First-principles data

1. half-Heusler HfNiSi: GGA-PBE lowest optical phonon frequency at Γ (imaginary shown as negative) 234.2 cm^-1
2. NbTaTe8W2 (space group P-6m2): vdW-DF-C09 formation energy -0.18 eV/atom
3. Cu5In3O4 (space group Cm): PBE+D3(BJ) (remark: doubtful: it includes the strain energy of another functional's geometry) formation energy -0.40 eV/atom
4. Hf (space group Im-3m), at 2 GPa: r²SCAN electronic density of states near the Fermi level (within about 0.2 eV) 1.809 states/eV per atom, Fermi velocity averaged over the Fermi surface 4.040 10⁵ m/s, elastic tensor component C11 71.57 GPa, elastic tensor component C12 129.1 GPa, elastic tensor component C44 57.96 GPa
5. Au7Bi3In3Sn2 (space group P3m1): PET-OMAD-S (machine-learned potential) volume per atom 23.7 Å³/atom
6. AlO8ScTa2 (space group P2): GGA-PBE calculated direct band gap 3.775 eV
7. Co3Ni3Pt (space group R3m): EAM (force field) B0 180 GPa
8. HfCrFe2 (space group P4/mmm), -3.6% uniaxial strain along [001]: GGA-PBE electronic density of states near the Fermi level (within about 0.2 eV) 1.333 states/eV per atom, Fermi velocity averaged over the Fermi surface 1.779 10⁵ m/s, strain energy Es 12.40 meV/atom, uniaxial stress σ (positive in tension) -7.153 GPa
9. Te2MoO9 (space group Cmmm): GGA-PBEsol electron effective mass m* 0.36 mₑ
10. CoNi3Si8 (space group R-3m), -1% uniaxial strain along [100]: LDA electronic density of states near the Fermi level (within about 0.4 eV) 0.209 states/eV per atom, strain energy Es 0.700 meV/atom, uniaxial stress σ (positive in tension) -1.754 GPa
11. InTaO4 (space group Cmmm), +2% biaxial strain in the (100) plane: GGA-PBEsol calculated direct band gap 2.324 eV
12. cubic perovskite O3SrTi, +0.75% biaxial strain in the (111) plane: PET-OMAD-S (machine-learned potential) strain energy Es 1.485 meV/atom, direction-averaged in-plane stress σip (positive for tension) 2.651 GPa
13. MoO5V (space group I4mm), on the lattice of NbMoO5: GGA-PBEsol electronic density of states near the Fermi level (within about 0.2 eV) 0.340 states/eV per atom
14. Al2CaHfO6 (space group P4/mmm), at 6 GPa: GGA-PBE lowest optical phonon frequency at Γ (imaginary shown as negative) -207.7 cm^-1
15. Sc2InGaO6 (space group R3), +1.5% shear strain between [0001] and [11-20]: GGA-PBEsol electron effective mass m* 0.47 mₑ
16. BaPPd2Sb (space group P4mm): SCAN (remark: doubtful) electronic density of states near the Fermi level (within about 0.2 eV) 0.324 states/eV per atom
17. Sc2SeTe2, two-dimensional structure: PET-OMAD-S (machine-learned potential) average two-dimensional elastic modulus E2D 69.54 N/m
18. CMoNNb (space group P3m1): GGA-PBE formation energy -0.45 eV/atom
19. GaSc2N3 (space group P-3m1): B3LYP calculated bandgap energy 2.37 eV
20. ordered Hf0.5Ti0.5Si (space group P21/m): LDA electronic density of states near the Fermi level (within about 0.2 eV) 0.278 states/eV per atom
21. LuO3Y (space group R3c), +1.5% uniaxial strain along [11-20]: PBE0 calculated direct band gap 6.684 eV
22. Co3Pt2Si10 (space group C2/m): GGA-PBEsol formation energy -0.56 eV/atom
23. C7Ta6Zr (space group R-3m), -0.75% biaxial strain in the (0001) plane: GGA-PBEsol a-axis lattice constant 3.136 Å, c 54.50 Å, mass per unit volume 13.53 g/cm3, average nearest-neighbor distance 2.219 Å, shortest C–neighbor distance in the first coordination shell 2.205 Å, longest C bond length in the first coordination shell 2.296 Å
24. NbMo3S7Se (space group P3m1): GGA-PBEsol electronic density of states near the Fermi level (within about 0.4 eV) 0.188 states/eV per atom
25. C5Ge7 (space group R3): LDA (remark: doubtful: it includes the strain energy of another functional's geometry) formation energy 0.56 eV/atom
26. SiSn (space group P63/mmc): GFN1-xTB (tight binding) (remark: doubtful: it relaxed to a cell whose proportions differ from the given one's by over 8%) polycrystalline shear modulus in the Voigt-Reuss-Hill approximation 23.92 GPa, isotropic Young's modulus in the Voigt–Reuss–Hill (VRH) scheme 64.74 GPa, elastic tensor component C11 85.34 GPa, elastic tensor component C12 84.21 GPa, elastic tensor component C13 119.7 GPa, elastic tensor component C33 179.6 GPa
27. CdNa2O4Si (space group C2221): LAK (remark: doubtful: it includes the strain energy of another functional's geometry) formation energy -2.31 eV/atom
28. 3C-SiC (space group F-43m), +3% biaxial strain in the (111) plane: PBE0@PBE calculated bandgap energy 2.73 eV [experiment: unstrained SiC (cubic 3C zincblende, F-43m): band gap 2.4 eV]
29. CdS3Sn (space group R3m), -1.5% uniaxial strain along [1-100]: PBE+D3(BJ) a-axis lattice constant 3.807 Å, c 25.46 Å, mass per unit volume 5.048 g/cm3, average nearest-neighbor distance 2.554 Å, shortest S–neighbor distance in the first coordination shell 2.456 Å, longest S bond length in the first coordination shell 3.096 Å
30. delta-TiH2 (space group Fm-3m), at 4.5 GPa: GGA-PBE electronic density of states near the Fermi level (within about 0.2 eV) 0.567 states/eV per atom, Fermi velocity averaged over the Fermi surface 1.935 10⁵ m/s, polarization-averaged intraband plasma energy 2.926 eV, (ρλ)_avg over directions 10.72 10⁻¹⁶ Ω m²
31. Pb5Cl2Br8 (space group P4/n), on the lattice of Ba5Cl2Br8: GGA-PBEsol (remark: without LO-TO splitting) highest-frequency Γ mode without LO–TO splitting 147 cm^-1
32. InN5Sc2Y2 (space group R-3m): PET-OMat-S (machine-learned potential) formation energy -1.41 eV/atom